Simulation summary

## RhPdO2 (space group R-3m)
HSE06 results
calculated energy band gap: 0.00 eV
experimental value: band gap 0 eV (metallic, no gap)

## magnesium gold zinc selenide MgAuZn₂Se₄ (space group I4̄2m), +2.4% biaxial strain in the (001) plane
r²SCAN+SOC results
DOS within ~0.2 eV of EF: 0.687 states/eV per atom
E_strained − E_unstrained: 4.041 meV atom⁻¹
mean biaxial stress (tension positive): 1.066 GPa